Simulation summary

compound	symmetry	system	theory	remark	result	observed
ZrNbCN	P4mm, No. 99	+3% uniaxial strain along [001]	PBE	doubtful	strain energy per atom 15.54 meV atom⁻¹	-
RbKS3	Cmc21, No. 36	-	HSE06@PBE	-	calculated E_gap 2.39 eV	-
Sn2GeSiO8	Pm, No. 6	-1.5% biaxial strain in the (001) plane	rigid-ion Morse (force field)	-	strain energy per atom 5.655 meV atom⁻¹; half-trace of the in-plane stress tensor (compression negative) -5.902 GPa	-
Be4I5Br3	P1, No. 1	-	PET-MAD-S 1.6+D3(BJ) (machine-learned potential)	-	atomic volume 31.7 Å^3/atom	-
ScCu2GaO4	P2/m, No. 10	on the lattice of ScCu2InO4	PBE	without LO-TO splitting	top zone-centre optical mode 590 cm^-1	-
InGaAlSb3	P3m1, No. 156	-	PBE	doubtful	modulus of rigidity (Hill average) 22.26 GPa; Young's modulus (Voigt–Reuss–Hill average) 56.91 GPa; elastic modulus C11 73.90 GPa; elastic modulus C12 32.25 GPa; elastic modulus C13 21.85 GPa; elastic modulus C33 85.46 GPa	-
Li4SrTe2Br2	P4/mmm, No. 123	-	r2SCAN	-	atomic volume 29.7 Å^3/atom	-
NbWSe2Te2	P3m1, No. 156	+3.6% uniaxial strain along [1-100]	rev-vdW-DF2	-	cell length a 3.576 Å; lattice constant c 13.33 Å; crystal density 7.938 g/cm3; mean distance to the closest neighbouring atom 2.644 Å; distance from tellurium to the closest atom in its first coordination shell 2.739 Å; first-shell Te bond distance (max.) 2.820 Å	-
1T-TiTe2	P-3m1, No. 164	-1.2% uniaxial strain along [1-100]	LDA	-	atomic volume 25.3 Å^3/atom	unstrained TiTe2 (P-3m1): volume 26.76 Å³/atom (diffraction)
W3MoS7Se	P3m1, No. 156	-1.5% uniaxial strain along [1-100]	r2SCAN	-	directionally averaged hole effective mass (harmonic mean) 0.835 m_e	-
CsK	Pm-3m, No. 221	-1% biaxial strain in the (001) plane	PBEsol	-	electronic density of states near the Fermi level (within about 0.2 eV) 0.975 states/eV per atom; mean Fermi speed 4.319 10⁵ m/s; strain energy per atom -0.197 meV atom⁻¹; half-trace of the in-plane stress tensor (compression negative) 0.013 GPa	-
cubic diamond (C)	-	+1% biaxial strain in the (111) plane	r2SCAN+D3(BJ)	-	calculated E_gap 4.28 eV	C (diamond, Fd-3m): band gap 5.47 eV (undoped)
HfSnSi2O8	I-4m2, No. 119	-	SevenNet-l3i5 (machine-learned potential)	-	atomic volume 11.0 Å^3/atom	-
Y2PtZn	P4/mmm	+1% biaxial strain in the (001) plane	r2SCAN	without LO-TO splitting	top zone-centre optical mode 189 cm^-1	-
Y2ScInN4	P2/m, No. 10	-	LDA	-	formation energy per atom -1.82 eV per atom	-
layered hexagonal AlN	P63/mmc, No. 194	-1.5% biaxial strain in the (10-10) plane	r2SCAN	without LO-TO splitting	top zone-centre optical mode 724 cm^-1	AlN (F-43m): highest zone-centre phonon 646 cm⁻¹ (film, infrared spectroscopic ellipsometry)
cubic RbPbBr3	Pm-3m, No. 221	on the lattice of CsPbBr3	GLLB-SC	-	directionally averaged hole effective mass (harmonic mean) 0.198 m_e	-
HgNCl	P21/c, No. 14	at 4 GPa	r2SCAN	-	directionally averaged hole effective mass (harmonic mean) 0.452 m_e	-
SnSiGe2O8	P-1, No. 2	-	PBEsol	-	directionally averaged hole effective mass (harmonic mean) 1.430 m_e	-
rutile TiO2	P42/mnm, No. 136	-	GW (G₀W₀@PBE)	-	calculated min. direct gap 3.255 eV	smallest direct gap 3.2 eV (rutile)
BaFe2B2O7	Cmcm, No. 63	-	PBE+U	-	largest local spin magnetic moment μ_spin 4.210 μB	-
NbRh3	Pm-3m, No. 221	-	LDA	-	electronic density of states near the Fermi level (within about 0.2 eV) 0.553 states/eV per atom; mean Fermi speed 5.377 10⁵ m/s	-
ReCrO4	Immm, No. 71	+1.5% uniaxial strain along [001]	PBE	-	cell length a 5.629 Å; lattice constant b 6.569 Å; lattice constant c 6.907 Å; crystal density 7.860 g/cm3; mean distance to the closest neighbouring atom 1.938 Å; distance from chromium to the closest atom in its first coordination shell 1.913 Å	-
Y2Se3	R-3m, No. 166	on the lattice of Bi2Se3	PBE+D3(BJ)	-	calculated min. direct gap 2.202 eV	-